Cr1 Cu1 Se1 Te1 (P3m1, #156), uniaxially strained by +1.6% along [0001], zero transverse strain
functional: DFT-PBEsol
remark: doubtful
uniaxial stress, positive in tension: 1.583 GPa

Al3 S1 Te2 (P-3m1, #164)
functional: DFT (r2SCAN)
density: 4.590 g/cm³
mean distance to the nearest neighbour: 2.769 Å
lattice constant a: 4.005 Å
lattice constant c: 9.591 Å
mean distance from the Al site to its 6 nearest neighbours: 2.815 Å

demicheleite-(I) (bismuth thioiodide) (Pnma, #62), -1.5% [010] uniaxial strain
functional: PBE+D3(BJ)
remark: without LO-TO splitting
highest zone-center phonon: 280 cm-1
measured: BiSI (Pnma): highest zone-centre phonon = 284 cm⁻¹ (film, Raman)

Cu1 Na1 Se1 (P4/nmm, #129), (110) biaxial strain, ε = +1.6%
functional: DFT-PBE
lowest optical phonon at the zone centre (negative if imaginary): 40.67 cm⁻¹

Co1 Ru1 (Pm-3m, #221)
functional: PET-OMat-S (machine-learned potential)
formation energy: 0.3 eV/atom

3R graphite (carbon), (0001) in-plane biaxial strain of +2%, no out-of-plane cell relaxation
functional: rev-vdW-DF2
lowest optical phonon at the zone centre (negative if imaginary): 851.1 cm⁻¹

Mo1 N2 Si1 (R-3m, #166)
functional: MACE-MPA-0 (machine-learned potential)
volume: 9 Å³/atom

Nb1 O4 V1 (P-4m2, #115), at 6 gigapascals
functional: SCAN
magnetic moment: 0.3 μB/atom